AlB<sub>3</sub>N<sub>4</sub> (space group #215), at p = 4 GPa / r2SCAN / calculated minimum vertical band gap: 4.166 eV
Sr<sub>2</sub>HfS<sub>4</sub> (space group #55), [010] axis strained uniaxially by +0.5% / r2SCAN (remark: without LO-TO splitting) / ω<sub>max</sub>(Γ): 337 cm-1
Sn<sub>2</sub>PtS<sub>5</sub>Se (space group #156) / rVV10 / volume per atom: 22.5 Å^3/atom
trigonal In2Zn2YLa (space group #164) / PET-OMAD-S (machine-learned potential) / stiffness matrix element C44: 38.41 GPa / ν<sub>VRH</sub>: 0.251 / longitudinal wave speed c<sub>L</sub> in a polycrystal: 4.008 km/s / S-wave velocity of the polycrystalline material: 2.311 km/s / Debye temperature from elastic constants: 267.1 K
TiTaMg<sub>2</sub> (space group #123), at the lattice parameters of TiTaIn<sub>2</sub> / r2SCAN+rVV10 / density of states N(E) averaged over approximately E<sub>F</sub> ± 0.2 eV: 0.710 states/eV per atom / Fermi-surface average of v<sub>F</sub>: 3.729 10⁵ m/s / spin polarization P close to the Fermi level: 0.83 % / largest single-site spin moment (m<sub>max</sub>): 1.048 μ_B
Sn<sub>2</sub>SiGe<sub>3</sub> (space group #156) / PBEsol / calculated energy band gap: 0.00 eV
CdGa2HfO6 (space group P-3m1) / LDA (remark: doubtful) / harmonic mean of the directional hole effective masses: 1.572 m₀
SrInAlGe<sub>2</sub> (space group #156) / PET-OMAD-S (machine-learned potential) / formation energy from the elements: -0.34 eV atom⁻¹
Y2In2GaN5 (space group R-3m), -2.25% biaxial strain in the (10-10) plane / HSE06 / calculated minimum vertical band gap: 2.614 eV / strain energy E<sub>s</sub>: 13.29 meV per atom / mean in-plane normal stress in the tension-positive convention: -8.008 GPa
TiGeO<sub>4</sub> (space group #119), (001) biaxial strain, ε = -2.4% / r2SCAN (remark: doubtful) / harmonic mean of the directional hole effective masses: 2.477 m₀
NaLi<sub>2</sub>Se<sub>2</sub>S<sub>7</sub> (space group #44) / r2SCAN (remark: doubtful: the cell and its end members may not have kept one structure) / formation energy referenced to the Imm2 phases of NaLi<sub>2</sub>Se<sub>9</sub> and NaLi<sub>2</sub>S<sub>9</sub>: 7.484 meV per atom
Sr2CaSnTe4 (space group P2/m) / PBEsol / harmonic mean of the directional hole effective masses: 0.812 m₀ / G<sub>Hill</sub>: 22.63 GPa / Hill-averaged Young's modulus: 56.94 GPa / ν<sub>VRH</sub>: 0.258 / longitudinal wave speed c<sub>L</sub> in a polycrystal: 3.658 km/s
ordered Ga<sub>0.25</sub>Al<sub>0.75</sub>As<sub>0.75</sub>Sb<sub>0.25</sub> (space group #156), (0001) biaxial strain, ε = +1.2% / MS2 / strain energy E<sub>s</sub>: 3.310 meV per atom / mean in-plane normal stress in the tension-positive convention: 1.808 GPa
K<sub>2</sub>PtS<sub>2</sub> (space group #36), at p = 4 GPa / MACE-MPA-0 (machine-learned potential) / volume per atom: 23.2 Å^3/atom [experimental value: K2PtS2 (Immm) at ambient pressure: volume 23.82 Å³/atom (diffraction)]
KInO<sub>2</sub> (space group #160) / PBEsol / calculated energy band gap: 2.30 eV
Zr<sub>5</sub>Zn (space group #189) / MACE-MPA-0 (machine-learned potential) / lowest optical phonon frequency at Γ (imaginary shown as negative): 69.42 cm-1
RuO2 (space group P42/mnm) / LDA / lowest optical phonon frequency at Γ (imaginary shown as negative): 177.9 cm-1
wurtzite BeO (space group P63mc), +2.4% uniaxial strain along [1-100] / r2SCAN / volume per atom: 7.0 Å^3/atom [experimental value: unstrained BeO (P63mc): volume 6.90 Å³/atom (diffraction)]
K4GaBr5 (space group I4), +1% biaxial strain in the (001) plane / WC / volume per atom: 35.0 Å^3/atom
Ba2NbO4 (space group I4/mmm) / SCAN+rVV10 / volume per atom: 15.9 Å^3/atom
MnPtO<sub>3</sub> (space group #148) / vdW-DF2 (remark: doubtful: it includes the strain energy of another functional's geometry) / formation energy from the elements: -1.19 eV atom⁻¹
rhombohedral ZnB2SiO6 (space group #148) / PBEsol / G<sub>Hill</sub>: 94.88 GPa / Hill-averaged Young's modulus: 244.1 GPa / stiffness matrix element C11: 452.7 GPa / stiffness matrix element C12: 144.1 GPa / stiffness matrix element C13: 88.27 GPa
Rh<sub>2</sub>CuAl (space group #123) / PBEsol (remark: without LO-TO splitting) / ω<sub>max</sub>(Γ): 317 cm-1
NiSn (space group #194), [0001] axis strained uniaxially by +0.75% / HSEsol / volume per atom: 16.4 Å^3/atom [experimental value: unstrained NiSn (P63/mmc): volume 18.18 Å³/atom (diffraction)]